First-principles data

Hf3S2SeTe3 [R3, rhombohedral] by optB86b-vdW => calculated energy band gap 0.0 eV
MgBeZn4S6 [P3m1, trigonal] by PBEsol+U => calculated energy band gap 3.0 eV
Al4PSb3 [P-4m2], on the lattice of Ga4PSb3 by DFT-PBEsol => calculated energy band gap 0.7 eV
Pt2CuGe [Cmmm] by DFT-HSE06 => calculated energy band gap 0.0 eV
Pt2NiAl3 [R3m, rhombohedral] by DFT-r2SCAN => calculated energy band gap 0.0 eV
ordered Cd0.8Mg0.2Se [R-3m, rhombohedral] by DFT-PBEsol => calculated energy band gap 0.0 eV
Sr3In2O5Se [P4/mmm, tetragonal], with the lattice vectors of Ba3In2O5Se by DFT-HSE06 => calculated energy band gap 0.9 eV
W3Rh [Pm-3n, cubic] by r²SCAN+SOC => calculated energy band gap 0.0 eV
Pt5Ni [P4/mmm, tetragonal] by DFT-HSE06 => calculated energy band gap 0.0 eV
Ca4AlGa3O10 [Fmm2, orthorhombic] by DFT (LDA) => calculated energy band gap 2.6 eV
LuMgNO [P4/mmm, tetragonal] by DFT (LDA) => calculated energy band gap 0.7 eV
BaPdSiGe2 [I4mm, tetragonal] by DFT-HSE06 => calculated energy band gap 0.0 eV
NbS2 [R-3m], -0.5% biaxial strain in the (0001) plane by HSE06+D3(BJ) => calculated energy band gap 0.0 eV; vs experiment: unstrained NbS2 (2H, P63/mmc): band gap = 0 eV (a metal, no gap)
Nb4Co3Ir [I4/mmm] by DFT-PBEsol => calculated energy band gap 0.0 eV
Cd2ZnSeSTe [Imm2] by DFT-HSE06 => calculated energy band gap 1.4 eV
ordered Hf0.5Ti0.5O2 [I4_1md, tetragonal], [001] axis strained uniaxially by +2.4% by DFT-HSE06 => calculated energy band gap 4.0 eV; vs experiment: Hf0.5Ti0.5O2 (orthorhombic, Pbcn): optical gap = 3.42 eV (film, annealed, indirect allowed transition, XPS Hf:Ti 0.38:0.62, optical absorption)
Fe2Ga2S5 [P-3m1, trigonal] by r²SCAN+rVV10 (remark: not the ground state) => calculated energy band gap 0.4 eV
ZrWSi [P-62m, hexagonal] by DFT-HSE06 => calculated energy band gap 0.0 eV
orthorhombic AgCNS by DFT-HSE06 => calculated energy band gap 3.6 eV; vs experiment: AgCNS (C2/c): band gap = 3.4 eV (powder, nanostructure, diffuse reflectance)
InAlPSb [Pmm2, orthorhombic], P = 1.5 GPa by DFT-HSE06 => calculated energy band gap 0.9 eV
rock-salt PbSe [Fm-3m, cubic], shear strain of +3.6% between the [001] and [110] directions by MN12-SX => calculated energy band gap 0.9 eV; vs experiment: unstrained PbSe (cubic, Fm-3m): band gap = 0.27 eV (300 K)
SrPt3Ga4 [P4/mmm, tetragonal] by DFT-HSE06 => calculated energy band gap 0.0 eV
AgIn5S4Se4 [P-42m, tetragonal] by DFT-PBEsol => calculated energy band gap 0.2 eV
LaPdGeO [P4/nmm, tetragonal] by DFT-HSE06 => calculated energy band gap 0.0 eV
In2Al2N3As [Cmm2], at 4.5 GPa by DFT-HSE06 => calculated energy band gap 0.0 eV
2H-NbSe2 [P6_3/mmc, hexagonal] by r²SCAN+D3(BJ) => calculated energy band gap 0.0 eV; vs experiment: band gap = 0 eV (2H, a metal, no gap)
γ-TeO2 [P2_12_12_1, orthorhombic], [100] axis strained uniaxially by -2.4% by DFT-HSE06 => calculated energy band gap 4.2 eV; vs experiment: unstrained TeO2 (α, P41212): optical gap = 3.75 eV
half-Heusler ZrNiGe [F-43m, cubic], under biaxial strain of +1.5% in the (001) plane by DFT-HSE06 => calculated energy band gap 0.7 eV
KLiTe [P4/nmm, tetragonal] by DFT-PBEsol => calculated energy band gap 2.5 eV
W2GaC [R3m, rhombohedral], under biaxial strain of +1.2% in the (0001) plane by DFT-HSE06 => calculated energy band gap 0.0 eV
RbNaCd2P2 [P4mm, tetragonal], with the lattice vectors of RbNaMg2P2 by WC => calculated energy band gap 0.2 eV
Mg3Zn3SSe2Te3 [Pm, monoclinic] by DFT (LDA) => calculated energy band gap 1.4 eV